DFT results

formula, symmetry, system, measured, theory, remark, result
CdZn₃O₄, "Cm, #8", +0.75% biaxial strain in the (001) plane, -, DFT (PBE), -, distance from Zn to its farthest first-shell neighbor 2.065 Å; relative change in the (001) interplanar spacing -0.852 %
Sr₂ZrRuO₆, "I4/m, #87", -, -, DFT (PBEsol), "doubtful: the average over energy may be far from the value at the Fermi level itself, and can even change the other way", mean density of states in a window of roughly ±0.2 eV centred on EF 0.269 states/eV per atom
LiAgH2, Pmn21, -, -, DFT (PBE), -, low-frequency dielectric constant 9.2
Cu2AlGaO4, P-3m1, -, -, HSE06 hybrid DFT, -, calculated lowest direct bandgap 3.706 eV
GaN, -, +0.5% uniaxial strain along [11-20], -, DFT (PBEsol), -, strain averaged over the two transverse directions -0.123 %
hexagonal close-packed Pt, -, -, -, r2SCAN meta-GGA, doubtful: it includes the strain energy of another functional's geometry, energy relative to the face-centred cubic (fcc) structure 59.78 meV atom⁻¹
LiSbO₂, "R3̄m, #166", -, -, SevenNet-l3i5+D3(BJ) (machine-learned potential), -, lowest ω_opt(Γ) (< 0 if imaginary) -179.4 1/cm
ZrHf₃O₈, "C222, #21", +2% biaxial strain in the (010) plane, -, DFT (PBEsol), -, distance from O to its farthest first-shell neighbor 2.124 Å; relative change in the (010) interplanar spacing -2.379 %
α-SnO, "P4/nmm, #129", -, -, r²SCAN+rVV10, -, lowest ω_opt(Γ) (< 0 if imaginary) 117.0 1/cm
ScTaO₄, "P4̄m2, #115", at 2.5 GPa, -, LAK, doubtful, me* 0.73 mₑ
MnFeCo₆Si₈, "R3, #146", -, -, DFT (PBEsol), -, calculated E_gap 0.00 eV
cubic Na₂S, -, -, "a = 6.539 Å (antifluorite), density = 1.856 g/cm³ (cubic, 287 K)", DFT (PBEsol), -, cell parameter a 6.501 Å; density 1.887 g/cm3; mean NN distance 2.815 Å; closest interatomic contact involving sodium 2.815 Å
HfTi₃O₈, "P2, #3", -2% uniaxial strain along [001], -, DFT (PBEsol), -, elastic strain energy 3.395 meV atom⁻¹; tension-positive uniaxial stress -4.892 GPa
KSnAs, "P6₃mc, #186", -, "a = 4.102, c = 12.816 Å (diffraction)", r2SCAN meta-GGA, -, cell parameter a 4.138 Å; c-axis length 12.81 Å; density 4.067 g/cm3; mean NN distance 2.921 Å
InAl3N4, P3m1, -1% biaxial strain in the (0001) plane, -, MACE-MPA-0 (machine-learned potential), -, elastic strain energy 2.816 meV atom⁻¹; mean in-plane normal stress in the tension-positive convention -3.833 GPa
HfZrPdAl, "F4̄3m, #216", -, -, PET-OMat-S (machine-learned potential), -, lowest ω_opt(Γ) (< 0 if imaginary) 96.45 1/cm
TiTaSe₄, "P6̄m2, #187", -, -, PBE+D3(BJ), -, mean density of states in a window of roughly ±0.2 eV centred on EF 0.585 states/eV per atom
NiFe, "C2/c, #15", -, NiFe (P4/mmm): volume = 11.49 Å³/atom (diffraction), DFT (PBEsol), -, atomic volume 10.8 Å^3/atom
PdPt3Ge2Si2, Pm, -1.2% biaxial strain in the (001) plane, -, DFT (PBE), -, cell parameter a 5.728 Å; lattice constant b 3.585 Å; c-axis length 6.192 Å; density 11.66 g/cm3; mean NN distance 2.471 Å; d_min(Si–first shell) 2.427 Å
KNi₄Ga₂, "I4/mcm, #140", -, -, DFT (PBE), -, max. atomic spin moment ms 0.000 μ_B
Ga3B2P3Sb2, R3m, at 4 GPa, -, DFT (PBE), -, cell parameter a 3.741 Å; c-axis length 47.16 Å; density 4.944 g/cm3; mean NN distance 2.236 Å
WMoS₃Se, "P3m1, #156", -1.5% biaxial strain in the (0001) plane, -, rev-vdW-DF2, -, atomic volume 18.4 Å^3/atom
Ga₂AsSb, "P3m1, #156", -, -, revPBE, -, E_form -0.24 eV/atom
LaYTa2O8, C2, -1.6% biaxial strain in the (100) plane, -, DFT (PBE), -, calculated E_gap 3.99 eV
Ba₃ZrSn₂O₉, "P3̄m1, #164", -, -, DFT (PBEsol), -, me* 0.33 mₑ
LaFeO₃, "Pm3̄m, #221", on the lattice of SrFeO3, -, DFT (PBEsol), -, mean NN distance 2.055 Å; mean bond length between the La site and its 12 nearest neighbours 2.684 Å
SrCaZr2O6, Imm2, at 15 GPa, -, rigid-ion Morse (force field), -, atomic volume 12.7 Å^3/atom
CsLaZr2O6, Amm2, -, -, DFT (PBEsol), doubtful, me* 0.74 mₑ
ZrSi₅N₈, "R3̄m, #166", on the lattice of GeSi5N8, -, DFT (PBE), -, calculated E_gap 1.50 eV
Bi₂AlFeO₆, "R3, #146", -, -, PBE+U, not the ground state, net magnetization 0.50 μ_B/atom
CrFeBAs, "Pmn2₁, #31", -, -, DFT (PBE), -, atomic volume 11.4 Å^3/atom
CdHg₅Sb₄, "P4̄2m, #111", -, -, DFT-LDA, -, calculated E_gap 0.00 eV